First-principles data

| Formula | Symmetry | Case | Functional | Remark | Result | experimental value |
|---|---|---|---|---|---|---|
| AlB2-type MgB2 | P6/mmm | -3% uniaxial strain along [11-20] | PBEsol | doubtful | strain energy 10.83 meV/atom | - |
| titanium nitride (TiN) | - | - | GFN1-xTB (tight binding) | - | mean atomic volume 9.2 Å³ per atom | volume 9.51 Å³/atom (diffraction) |
| vanadium tetraphosphide (VP₄) | C2/m, no. 12 | - | PBEsol | - | lowest optical phonon frequency at Γ (imaginary shown as negative) 167.5 cm⁻¹; electron-phonon coupling parameter 0.175; electron mean free path λ (300 K) 15.87 nm | - |
| CdZn3Se2Te2 | Pm | -3.6% biaxial strain in the (010) plane, other dimensions held | PBEsol | doubtful: two programs disagree under PBEsol | strain energy 29.01 meV/atom | - |
| MoAu₅ | Cmmm, no. 65 | - | HSE06 | not the ground state; without LO-TO splitting | maximum zone-center phonon frequency (no LO-TO splitting) 167 cm⁻¹ | - |
| Ga₄B₂As₃Sb₃ | P3m1, no. 156 | biaxial ε_∥ = +1%, (0001) plane | HSE06 | - | mean atomic volume 23.0 Å³ per atom | - |
| TiMn₂S₆ | P-3m1, no. 164 | - | r2SCAN | doubtful: it includes the strain energy of another functional's geometry | formation enthalpy -1.02 eV atom⁻¹ | - |
| SrCu₂O₃ | Pmmn, no. 59 | - | HSE06 | - | N(E) within ~0.4 eV of E_F 0.224 states/eV per atom | - |
| In₃GaSe₂S₂ | R3m, no. 160 | uniaxial strain ε = +3% along [11-20] | r²SCAN+D3(BJ) | - | lattice parameter a 3.879 Å; lattice parameter c 48.81 Å; ρ 4.891 g/cm3; average nearest-neighbor distance ⟨d_NN⟩ 2.536 Å; shortest bond length from In to its first coordination sphere 2.522 Å; longest In–neighbour distance in the first coordination sphere 2.786 Å | - |
| ZnVAlO4 | Imma | - | r2SCAN | - | lattice parameter a 5.721 Å; b-axis length 5.822 Å; lattice parameter c 8.432 Å; ρ 4.903 g/cm3; average nearest-neighbor distance ⟨d_NN⟩ 1.934 Å; average distance from Zn to its 4 nearest neighbors 1.972 Å | - |
| GaAl₃N₃P | Amm2, no. 38 | - | PBEsol | - | formation enthalpy -0.85 eV atom⁻¹ | - |
| TiMo₃N₄ | P-6m2, no. 187 | - | r²SCAN-L | - | mean atomic volume 10.0 Å³ per atom | - |
| B₂NP | Pmn2₁, no. 31 | sheared by +1.8% between the [100] and [010] axes | B1WC | - | calculated band-gap energy 1.12 eV | - |
| sodium triniobate (NaNb₃O₈) | C2/c, no. 15 | - | r²SCAN+D3(BJ) | - | formation enthalpy -2.86 eV atom⁻¹ | - |
| YFe₂Ga₂C | P4/mmm, no. 123 | - | PET-OMat-S (machine-learned potential) | - | G_VRH 105.0 GPa; Young's modulus (Voigt–Reuss–Hill average) 255.4 GPa; C11 315.8 GPa; C12 80.99 GPa; C13 86.41 GPa; C33 225.0 GPa | - |
| lithium aluminate (LiAlO₂) | I-42d, no. 122 | at the lattice parameters of LiGaO₂ | r²SCAN+D3(BJ) | - | ε(0) 6.2 | - |
| lanthanum aluminum germanide (LaAlGe) | P-6m2, no. 187 | - | HSE06 | doubtful | mean Fermi speed 4.657 10⁵ m/s | - |
| TiAg2Au | I4/mmm | - | WC | - | N(E) within ~0.2 eV of E_F 0.799 states/eV per atom; mean Fermi speed 2.685 10⁵ m/s; spin polarization ratio near the Fermi energy 21.82 %; maximum site-projected spin moment 0.540 μB | - |
| CaB₂SiS₆ | P1, no. 1 | - | r2SCAN | - | mean atomic volume 18.3 Å³ per atom | - |
| YRh₂B₂C | I4/mmm, no. 139 | - | r2SCAN | - | lattice parameter a 3.768 Å; lattice parameter c 10.35 Å; ρ 7.422 g/cm3; average nearest-neighbor distance ⟨d_NN⟩ 1.917 Å | - |
| NaBaSF | P4/nmm | +1.2% uniaxial strain along [001] | MACE-MPA-0 (machine-learned potential) | - | mean atomic volume 23.4 Å³ per atom | - |
| Ca₃ZnO₄ | Cmmm, no. 65 | - | HSE06 | - | calculated band-gap energy 4.66 eV | - |
| Pb₅S₃Se₂ | R-3m, no. 166 | - | optB88-vdW | - | C33 73.67 GPa; C44 40.73 GPa; Poisson's ratio ν_H in the Hill approximation 0.255; longitudinal wave velocity of the polycrystalline aggregate 3.441 km s⁻¹; polycrystalline shear wave velocity 1.974 km s⁻¹; θ_D from elastic constants 212.0 K | - |
| Ba₂VO₄ | I4/mmm, no. 139 | - | optB86b-vdW | - | N(E) within ~0.2 eV of E_F 0.403 states/eV per atom; spin polarization ratio near the Fermi energy 83.13 %; maximum site-projected spin moment 0.718 μB | - |
| In₆AsP₂Sb₃ | C2/m, no. 12 | - | HSE06 | - | formation enthalpy -0.01 eV atom⁻¹ | - |
| La₂YLuO₆ | P-6m2, no. 187 | - | SevenNet-l3i5+D3(BJ) (machine-learned potential) | - | mean atomic volume 20.0 Å³ per atom | - |
| Ba₂Lu₂O₅ | P4/mmm, no. 123 | under 8 GPa | LDA (VWN) | - | calculated lowest direct bandgap 2.081 eV | - |
| GaAl₆Sb₇ | I-4m2, no. 119 | - | r²SCAN+rVV10 | - | calculated lowest direct bandgap 1.208 eV | - |
| Fe2Ni3Au | P4/mmm | on the lattice of Fe2Ni3Cu | rev-vdW-DF2 | - | N(E) within ~0.2 eV of E_F 0.725 states/eV per atom; spin polarization ratio near the Fermi energy -31.25 %; maximum site-projected spin moment 2.419 μB | - |
| SiTeS | I2₁2₁2₁, no. 24 | - | GLLB-SC | - | m_h* (harmonic average over directions) 0.796 m_0 | - |
| C40 chromium disilicide | P6₂22, no. 180 | - | PBEsol+DMFT | - | largest lasting magnetic moment of any d shell in the paramagnetic regime 0.000 μB; largest instantaneous d-electron local moment 1.808 μB | - |
| HgZn₄Te₅ | I-4m2, no. 119 | - | r2SCAN | - | m_h* (harmonic average over directions) 0.200 m_0 | - |